crystal  symmetry  observed  method  remark  formation energy [eV per atom]
Cs2Au2HfSe4  C222, No. 21  -  PET-OMat-S (machine-learned potential)  -  -1.0
ZrCo2SiGe  I4mm  -  r²SCAN  -  -0.6
Pd3WSSe4  P3m1, No. 156  -  r²SCAN  doubtful: it includes the strain energy of another functional's geometry  0.0
HfVCo2B6  C2/m  -  GGA-PBEsol  -  -0.7
SrAg4  I4/mmm, No. 139  -  HSE  doubtful: it includes the strain energy of another functional's geometry  -0.1
Hf3FeCu  Fmmm, No. 69  -  GGA-PBEsol  -  -0.2
CdAl4Sb4Se  R3m, No. 160  -  r²SCAN  -  -0.4
BiTe  P63/mmc  BiTe (P-3m1): formation enthalpy = -34 kJ/mol (298 K, EMF of concentration cells)  HSE  doubtful: it includes the strain energy of another functional's geometry  0.2
Au2SnP2  P-3m1, No. 164  -  GGA-PBEsol  -  0.1
Na3AsS4  Pmn21, No. 31  -  r²SCAN  -  -0.9
Y3CoZn2Al3  P-62m, No. 189  -  r²SCAN  -  -0.5
MnPt15  Pm-3m, No. 221  -  SevenNet-l3i5 (machine-learned potential)  -  0.0